crystal	space group	case	functional	remark	result	expt.
Mg₂TiVIr₂Zn₂	P-4m2	1 + 1 superlattice	DFT-r2SCAN	-	calculated density 9.361 g cm⁻³; ⟨dNN⟩ 2.653 angstrom; lattice parameter along the a axis 4.363 angstrom; lattice constant c 6.176 angstrom; average distance from Ti to its 8 nearest neighbors 2.708 angstrom; average distance from V to its 8 nearest neighbors 2.638 angstrom	-
Ca₂Pb₄Te₃Se₃	Pmmn	2 + 2 superlattice	DFT-HSE06	-	calculated density 6.746 g cm⁻³; ⟨dNN⟩ 3.054 angstrom; lattice parameter along the a axis 4.455 angstrom; b 13.41 angstrom; lattice constant c 12.59 angstrom; average distance from Te to its 6 nearest neighbors 3.194 angstrom	-
MnCo₂Al₄	P4/mmm	-	PET-OMat-S (machine-learned potential)	not the ground state	volume per atom 13 A^3/atom	-
Fe2Pt3Ni	P4/mmm	-	DFT-HSE06	-	calculated band gap Eg 0.0 eV	-
BaSrMg₂O₈	C2	1 + 1 superlattice	DFT-r2SCAN	-	volume per atom 13 A^3/atom	-
Ti₄Sn₂CP	P-3m1	1 + 1 superlattice	DFT-PBEsol	-	volume per atom 16 A^3/atom	-
CsKCAs₂	C2/m	2 + 2 superlattice	DFT-HSE06	-	mean nearest-neighbour (NN) separation for potassium 3.058 angstrom; mean nearest-neighbour (NN) separation for cesium 3.338 angstrom	-
MgPb₂SnSe₄	C2/m	-	DFT-PBEsol	-	volume per atom 26 A^3/atom	-
fluorite-type tin dioxide	Fm-3m	-	DFT-HSE06	-	calculated band gap Eg 1.8 eV	SnO2 (rutile, P42/mnm): band gap 3.8 eV (powder, UV-vis-NIR diffuse reflectance)
ordered Sn₀.₅Ge₀.₅Se₂	I-4	3 + 3 superlattice	DFT-r2SCAN	-	volume per atom 30 A^3/atom	-
InAl2NP2	P3m1	-	DFT-HSE06	-	median photon energy hν for optical transitions 5.768 eV	-
Cd₃MgSe₂S₂	R3m	2 + 2 superlattice	PET-MAD-S 1.6 (machine-learned potential)	-	bulk modulus K 54 GPa	-